ordered Si₀.₇₅Sn₀.₂₅ [P-4m2, tetragonal]
functional: r2SCAN meta-GGA
volume: 23.4 Å³/atom

WMo3Te8 [Pmm2], +1% uniaxial strain along [001]
functional: optB88-vdW
computed smallest direct gap: 0.851 eV

2H-Si₀.₅Ge₀.₅
functional: Tersoff (force field)
remark: without LO-TO splitting
highest zone-center phonon: 447 cm-1
lab value: Si0.5Ge0.5 (diamond-type random alloy, Fd-3m): highest zone-centre phonon 490 cm⁻¹ (film, 300 K, Raman scattering)

CoCu9Al2 [P-3m1], at 2.5 GPa
functional: DFT (PBEsol)
lattice constant a: 4.030 Å
lattice constant c: 9.849 Å
density: 8.208 g/cm³
mean distance to the nearest neighbour: 2.437 Å
mean distance from the Co site to its 8 nearest neighbours: 2.450 Å

PdNb₂S₆, atomically thin sheet, +3.6% equibiaxial in-plane strain
functional: DFT (PBE)
mean distance to the nearest neighbour: 2.437 Å
height between the outermost atoms: 3.529 Å
shortest distance from Nb to its first shell of neighbours: 2.513 Å
longest distance from Nb to its first shell of neighbours: 2.653 Å

CuBiSe2 [R3m]
functional: DFT (PBEsol)
formation energy: -0.08 eV/atom
lab value: CuBiSe2 (phase not stated): formation enthalpy -105.9 kJ/mol, or -0.2744 eV/atom (298 K, EMF)

Mg3HgO4 [Cmmm], -2.25% biaxial strain in the (100) plane
functional: DFT (PBE)
remark: without LO-TO splitting
highest zone-center phonon: 572 cm-1

silica [P6₂22, hexagonal]
functional: PW91
computed band gap: 5.61 eV
lab value: SiO2 (amorphous, fused silica): band gap 8.9 eV

CuPt-ordered GaP₀.₅As₀.₅
functional: GW (G0W0@PBE)
computed band gap: 1.85 eV
lab value: GaP0.5As0.5 (alloy, F-43m): band gap 2.05 eV

SrZn₂ [Fd-3m, cubic]
functional: DFT (PBE)
density of states within about 0.2 eV of the Fermi level: 0.722 states/eV per atom

LaAs [P63/mmc], started as wurtzite
functional: MACE-MPA-0 (machine-learned potential)
bulk modulus: 57 GPa
lab value: LaAs (Fm-3m): bulk modulus 92 GPa

ordered Zr₀.₅Ti₀.₅Se₂ [P2/m, monoclinic]
functional: DFT (PBEsol)
density of states within about 0.2 eV of the Fermi level: 0.174 states/eV per atom

ZnGeO₂ [P4/nmm, tetragonal]
functional: DFT (PBE)
volume: 15.4 Å³/atom

GeBiSbTe₄, atomically thin sheet
functional: HSE06 hybrid DFT
remark: doubtful
electron affinity: 4.33 eV

InGaS₃ [C2/m, monoclinic], under biaxial strain of -0.5% in the (001) plane
functional: r2SCAN meta-GGA
electron effective mass: 0.15 m_e

TiSiC₂ [R3m, rhombohedral], under uniaxial strain of +1.6% in the [11-20] direction, other dimensions fixed
functional: MACE-MPA-0 (machine-learned potential)
energy relative to the unstrained cell: 2.635 meV/atom
uniaxial stress, positive in tension: 4.437 GPa

SnMgO₂ [P4mm, tetragonal]
functional: rev-vdW-DF2
volume: 18.0 Å³/atom

Pt3TeS2Se3, sheet, -1% biaxial strain in its plane
functional: GFN1-xTB (tight binding)
energy relative to the unstrained cell: 1.615 meV/atom
mean in-plane stress, positive in tension: -0.656 N/m

CdBrI, atomically thin sheet, -0.8% equibiaxial in-plane strain
functional: DFT (PBEsol)
lowest optical phonon at the zone centre (negative if imaginary): 61.71 cm⁻¹

ZrTi₆N₇ [C2/m, monoclinic], under biaxial strain of +0.8% in the (001) plane
functional: vdW-DF-cx
density of states within about 0.4 eV of the Fermi level: 0.425 states/eV per atom

Sr₂MnFeO₆ [P4/mmm, tetragonal], [110]–[001] shear strain: +0.75%
functional: DFT (PBE)
density of states within about 0.2 eV of the Fermi level: 0.150 states/eV per atom
spin polarisation near the Fermi level: 18.32 %
largest spin moment on one atom: 3.423 μB

In₃AuSn [Cm, monoclinic], under biaxial strain of +1.2% in the (001) plane
functional: DFT (PBEsol)
longest distance from Sn to its first shell of neighbours: 3.539 Å
strain normal to the (001) plane: -1.002 %

HfWO₅ [Pm, monoclinic], under biaxial strain of +1.5% in the (100) plane
functional: DFT (PBEsol)
volume: 13.9 Å³/atom

CsSn2Cl5 [I4/mcm], -1% biaxial strain in the (001) plane
functional: DFT (PBE)
lattice constant a: 8.146 Å
lattice constant c: 15.69 Å
density: 3.494 g/cm³
mean distance to the nearest neighbour: 2.792 Å
shortest distance from Cs to its first shell of neighbours: 3.662 Å
longest distance from Cs to its first shell of neighbours: 3.922 Å
lab value: unstrained CsSn2Cl5 (I4/mcm): a = 8.153, c = 14.882 Å (diffraction structure refinement)

HfW₃Ge₂Si₆ [Cm, monoclinic]
functional: WC
computed band gap: 0.00 eV

In4Al3P3As4 [R3m], +1% biaxial strain in the (0001) plane
functional: DFT (PBEsol)
lattice constant a: 4.158 Å
lattice constant c: 70.22 Å
density: 4.420 g/cm³
mean distance to the nearest neighbour: 2.476 Å
shortest distance from As to its first shell of neighbours: 2.513 Å
longest distance from As to its first shell of neighbours: 2.638 Å

KAgBr₂ [P-3m1, trigonal]
functional: HSE06@PBE
computed smallest direct gap: 3.677 eV

ordered GaAs₀.₇₅Sb₀.₂₅ [Pmm2, orthorhombic]
functional: DFT (PBE)
volume: 25.4 Å³/atom

ordered ReSe₀.₅Te₁.₅ [P3m1, trigonal]
functional: DFT-LDA
remark: doubtful: it includes the strain energy of another functional's geometry
formation energy: 0.26 eV/atom

WSSe [Cm], +1.6% biaxial strain in the (100) plane, other dimensions held
functional: PBE+D3(BJ)
mean distance to the nearest neighbour: 2.460 Å
shortest distance from W to its first shell of neighbours: 2.413 Å
longest distance from W to its first shell of neighbours: 2.551 Å

MoTiTe₄ [P4/mmm, tetragonal], under biaxial strain of -1.5% in the (001) plane
functional: DFT (PBEsol)
strain normal to the (001) plane: 1.615 %

RuSTe [Cm], -1% biaxial strain in the (001) plane
functional: DFT (PBEsol)
volume: 19.5 Å³/atom